When Hf3Ta3Pt7Sn7 [#146] is calculated with PBE, the formation energy per atom is -0.7 eV/atom.
When Rb2PtF6 [P-3m1] is calculated with r2SCAN+rVV10, the bulk modulus K is 36 GPa.
We ran r2SCAN on Sr2Lu6O11 [#6] and found that its volumetric mass density is 9.06 g/cm³, its decomposition energy (negative if stable) is 66 meV per atom and its cohesion energy is 6.83 eV/atom.
When Ra2Cu3O4Br2 [#139] is calculated with r2SCAN, the average volume per atom is 22 Å³ per atom.
When Cr4FeBe7 [#164] is calculated with r2SCAN, the rigidity modulus is 136.2 GPa and the Young's modulus is 291 GPa.
When BaCo2Al9 [#191] is calculated with r2SCAN, the volumetric mass density is 3.89 g/cm³, the decomposition energy (negative if stable) is -61 meV per atom, the cohesion energy is 4.07 eV/atom and the DOS at the Fermi level is 0.13 per eV per atom.
When Y3O3BrCl2 [#59] is calculated with r2SCAN, the average volume per atom is 19 Å³ per atom.
We ran r2SCAN on La7Ni2B4C7 [#139] and found that its formation energy per atom is -0.4 eV/atom.
We ran PBE on B6P [R-3m] and found that its rigidity modulus is 190 GPa and its Young's modulus is 433 GPa. Measurements on B6P (R-3m) find a shear modulus of 205 GPa (polycrystal, derived from nanoindentation modulus and X-ray bulk modulus) and a Young's modulus of 454 GPa (polycrystal, nanoindentation).
When stibnite (Sb2S3) is calculated with HSE06, the calculated band gap E_g is 1.8 eV. When it is measured, the band gap is 1.7 eV (antimonite).
We ran PBE on TiCl3 [#12] (non-spin-polarized) and found that its volumetric mass density is 2.36 g/cm³ and its cohesion energy is 4.03 eV/atom. Experiment gives TiCl3 (phase not stated) a cohesive energy of 3.93 eV per atom (heats of formation). Experiment gives TiCl3 (α, R-3) a density of 2.71 g/cm³ (X-ray diffraction).
When CsGaH2 [#63] is calculated with r2SCAN, the net magnetization is 0.0 μB/atom.
We ran r2SCAN+rVV10 on Na2PdTe2 [#12] and found that its formation energy per atom is -0.8 eV/atom.
We ran PBE on Mg10Si2Sb2Te3 [#5] and found that its formation energy per atom is -0.4 eV/atom.
We ran r2SCAN on CrTiP2N6 [#15] and found that its formation energy per atom is -0.8 eV/atom.
When double perovskite Cs2InSbBr6 is calculated with HSEsol, the net magnetization is 0.0 μB/atom.